DFT results

| formula | space group | system | method | remark | result | experiment |
|---|---|---|---|---|---|---|
| cubic intermetallic HfLi4Zn | F-43m, cubic | - | DFT-PBEsol | - | Poisson's ratio (Hill) 0.285; longitudinal sound velocity vl (polycrystalline) 3.746 km/s; shear sound speed (polycrystalline) 2.055 km/s; Debye temperature from elastic constants 273.6 K | - |
| cubic Cd3SbCl3 | Pm-3m, cubic | with the lattice vectors of Cd3SbBr3 | DFT-PBEsol | - | Poisson's ratio (Hill) 0.289; longitudinal sound velocity vl (polycrystalline) 3.383 km/s; shear sound speed (polycrystalline) 1.842 km/s; Debye temperature from elastic constants 202.5 K | - |
| cubic barium tantalum oxide (BaTaO3) | Pm-3m, cubic | - | DFT (LDA) | - | Poisson's ratio (Hill) 0.286; longitudinal sound velocity vl (polycrystalline) 6.206 km/s; shear sound speed (polycrystalline) 3.398 km/s; Debye temperature from elastic constants 476.6 K | - |
| cubic lead indium oxide (PbIn2O4) | Fd-3m, cubic | with the lattice vectors of CaIn2O4 | DFT-PBEsol | - | Poisson's ratio (Hill) 0.443; longitudinal sound velocity vl (polycrystalline) 4.838 km/s; shear sound speed (polycrystalline) 1.544 km/s; Debye temperature from elastic constants 216.4 K | - |
| cubic intermetallic Cu7Ag | Fm-3m, cubic | - | DFT-r2SCAN | - | Poisson's ratio (Hill) 0.333; longitudinal sound velocity vl (polycrystalline) 4.926 km/s; shear sound speed (polycrystalline) 2.466 km/s; Debye temperature from elastic constants 357.4 K | - |
| C15 HfNi2 | Fd-3m | - | DFT-HSE06 | - | Poisson's ratio (Hill) 0.305; longitudinal sound velocity vl (polycrystalline) 4.979 km/s; shear sound speed (polycrystalline) 2.637 km/s; Debye temperature from elastic constants 367.9 K | - |
| cubic vanadium tin germanide (V6SnGe) | Pm-3, cubic | - | DFT-r2SCAN | - | Poisson's ratio (Hill) 0.469; longitudinal sound velocity vl (polycrystalline) 5.224 km/s; shear sound speed (polycrystalline) 1.259 km/s; Debye temperature from elastic constants 176.9 K | - |
| cubic magnesium copper nitride (Mg3CuN) | Pm-3m, cubic | - | DFT (LDA) | - | Poisson's ratio (Hill) 0.241; longitudinal sound velocity vl (polycrystalline) 6.780 km/s; shear sound speed (polycrystalline) 3.961 km/s; Debye temperature from elastic constants 539.7 K | - |
| cubic NaTaO3 | - | - | B3LYP | - | Poisson's ratio (Hill) 0.259; longitudinal sound velocity vl (polycrystalline) 7.372 km/s; shear sound speed (polycrystalline) 4.206 km/s; Debye temperature from elastic constants 599.9 K | - |
| MoCr4Al | F-43m | - | HSEsol | - | Poisson's ratio (Hill) 0.314; longitudinal sound velocity vl (polycrystalline) 7.502 km/s; shear sound speed (polycrystalline) 3.906 km/s; Debye temperature from elastic constants 565.8 K | - |
| cubic GeO2 | Pa-3, cubic | - | DFT-r2SCAN | - | Poisson's ratio (Hill) 0.247; longitudinal sound velocity vl (polycrystalline) 8.705 km/s; shear sound speed (polycrystalline) 5.044 km/s; Debye temperature from elastic constants 813.0 K | GeO2 (amorphous): Poisson's ratio 0.214 (glass), longitudinal speed of sound 3.61 km/s (290 K); GeO2 (rutile, P42/mnm): transverse speed of sound 4.9 km/s (298 K); GeO2 (tetragonal, P42/mnm): Debye temperature 870 K |
| cubic rubidium magnesium cadmium fluoride (Rb2MgCdF6) | Fm-3m, cubic | - | vdW-DF-cx | - | Poisson's ratio (Hill) 0.264; longitudinal sound velocity vl (polycrystalline) 4.916 km/s; shear sound speed (polycrystalline) 2.783 km/s; Debye temperature from elastic constants 369.2 K | - |
| cubic perovskite BaTiO3 | - | - | WC | - | Poisson's ratio (Hill) 0.228; longitudinal sound velocity vl (polycrystalline) 7.317 km/s; shear sound speed (polycrystalline) 4.343 km/s; Debye temperature from elastic constants 614.9 K | BaTiO3 (P4mm): Poisson's ratio 0.34 (ceramic, 298 K, about 99% dense, ultrasonic), longitudinal speed of sound 5.47 km/s (thickness mode of piezoelectric plate), transverse speed of sound 3.16 km/s (298 K, poled ceramic, constant D (piezoelectrically stiffened)) |
| MgNbOsAl | F-43m | - | DFT-PBEsol | - | Poisson's ratio (Hill) 0.306; longitudinal sound velocity vl (polycrystalline) 5.675 km/s; shear sound speed (polycrystalline) 3.000 km/s; Debye temperature from elastic constants 401.8 K | - |
| cubic intermetallic TiNb4Mo | F-43m, cubic | - | DFT-r2SCAN | - | Poisson's ratio (Hill) 0.375; longitudinal sound velocity vl (polycrystalline) 5.446 km/s; shear sound speed (polycrystalline) 2.436 km/s; Debye temperature from elastic constants 311.4 K | - |
| Lu2Ni2O7 | Fd-3m | - | BEEF-vdW | - | Poisson's ratio (Hill) 0.262; longitudinal sound velocity vl (polycrystalline) 6.292 km/s; shear sound speed (polycrystalline) 3.571 km/s; Debye temperature from elastic constants 532.7 K | - |
| cubic intermetallic Ta3Ag | Pm-3n, cubic | - | DFT-HSE06 | - | Poisson's ratio (Hill) 0.461; longitudinal sound velocity vl (polycrystalline) 3.743 km/s; shear sound speed (polycrystalline) 1.003 km/s; Debye temperature from elastic constants 130.6 K | - |
| cubic Lu4NO3 | Pm-3m, cubic | with the lattice vectors of Sc4NO3 | GAM | - | Poisson's ratio (Hill) 0.298; longitudinal sound velocity vl (polycrystalline) 6.071 km/s; shear sound speed (polycrystalline) 3.256 km/s; Debye temperature from elastic constants 479.5 K | - |
| cubic gallium phosphide (GaP) | Pa-3, cubic | with the lattice vectors of GaAs | DFT-r2SCAN | - | Poisson's ratio (Hill) 0.089; longitudinal sound velocity vl (polycrystalline) 5.344 km/s; shear sound speed (polycrystalline) 3.589 km/s; Debye temperature from elastic constants 422.5 K | unstrained GaP (F-43m): Poisson's ratio 0.31 (single crystal), longitudinal speed of sound 6.32 km/s (298 K), transverse speed of sound 3.75 km/s; unstrained GaP (zincblende, F-43m): Debye temperature 460 K (300 K) |
| orthorhombic gadolinium cobalt germanide (GdCoGe3) | Cmmm, orthorhombic | - | DFT-PBEsol | - | Poisson's ratio (Hill) 0.264; longitudinal sound velocity vl (polycrystalline) 4.842 km/s; shear sound speed (polycrystalline) 2.743 km/s; Debye temperature from elastic constants 348.3 K | - |
| cubic intermetallic Ba4Pd | Pm-3m, cubic | with the lattice vectors of Ba4Ni | DFT (LDA) | - | Poisson's ratio (Hill) 0.345; longitudinal sound velocity vl (polycrystalline) 2.911 km/s; shear sound speed (polycrystalline) 1.415 km/s; Debye temperature from elastic constants 137.8 K | - |
| orthorhombic gallium sulfide (GaS) | Pnnm, orthorhombic | - | DFT-PBEsol | doubtful | Poisson's ratio (Hill) 0.182; longitudinal sound velocity vl (polycrystalline) 3.809 km/s; shear sound speed (polycrystalline) 2.376 km/s; Debye temperature from elastic constants 286.9 K | GaS (hexagonal, P63/mmc): Debye temperature 215 K |
| cubic zinc carbide (Zn4C) | Pm-3m, cubic | - | vdW-DF-cx | - | Poisson's ratio (Hill) 0.381 | - |
| dry ice (CO2) | - | - | vdW-DF-cx | - | Poisson's ratio (Hill) 0.310 | Poisson's ratio 0.26 (80 K) |
| cubic intermetallic Au3Cu | Pm-3m, cubic | - | DFT-r2SCAN | - | Poisson's ratio (Hill) 0.412; longitudinal sound velocity vl (polycrystalline) 3.391 km/s; shear sound speed (polycrystalline) 1.308 km/s; Debye temperature from elastic constants 174.8 K | - |
| rhombohedral calcium nickel selenide (Ca4NiSe6) | R-3c, rhombohedral | - | DFT-r2SCAN | doubtful | Poisson's ratio (Hill) 0.299; shear sound speed (polycrystalline) 1.898 km/s; Debye temperature from elastic constants 218.0 K | - |
| alpha-CsPbCl3 | - | - | DFT-r2SCAN | - | Poisson's ratio (Hill) 0.315; longitudinal sound velocity vl (polycrystalline) 3.103 km/s; shear sound speed (polycrystalline) 1.611 km/s; Debye temperature from elastic constants 161.9 K | Poisson's ratio 0.373 (cubic perovskite, 323 K, Hill average of single-crystal constants, pulse ultrasonic elastic constants), longitudinal speed of sound 2.594 km/s (cubic perovskite, 323 K, isotropic Hill average from single-crystal constants, pulse ultrasonic elastic constants), transverse speed of sound 1.166 km/s (cubic perovskite, 323 K, isotropic Hill average from single-crystal constants, pulse ultrasonic elastic constants), Debye temperature 119 K (cubic perovskite, 323 K, from elastic constants, from Hill average velocities, pulse ultrasonic elastic constants) |
| cubic potassium palladium hydride (K2PdH6) | Fm-3m, cubic | - | DFT-PBEsol | - | Poisson's ratio (Hill) 0.269; longitudinal sound velocity vl (polycrystalline) 3.467 km/s; shear sound speed (polycrystalline) 1.950 km/s; Debye temperature from elastic constants 264.0 K | - |
| cubic chromium indium phosphide (Cr6InP) | Pm-3, cubic | - | DFT-HSE06 | - | Poisson's ratio (Hill) 0.280; longitudinal sound velocity vl (polycrystalline) 6.356 km/s; shear sound speed (polycrystalline) 3.513 km/s; Debye temperature from elastic constants 505.8 K | - |
| cubic plutonium silicide (PuSi3) | Pm-3m, cubic | - | HISS | not the ground state; doubtful | Poisson's ratio (Hill) 0.118; longitudinal sound velocity vl (polycrystalline) 5.407 km/s; shear sound speed (polycrystalline) 3.559 km/s; Debye temperature from elastic constants 454.0 K | - |
| cubic molybdenum nickel gallium sulfide (Mo4NiGaS8) | F-43m, cubic | - | DFT-r2SCAN | - | Poisson's ratio (Hill) 0.355; longitudinal sound velocity vl (polycrystalline) 5.993 km/s; shear sound speed (polycrystalline) 2.843 km/s; Debye temperature from elastic constants 368.1 K | - |
| cubic CsHgCl3 | - | - | DFT (LDA) | - | Poisson's ratio (Hill) 0.336; longitudinal sound velocity vl (polycrystalline) 3.497 km/s; shear sound speed (polycrystalline) 1.738 km/s; Debye temperature from elastic constants 190.1 K | - |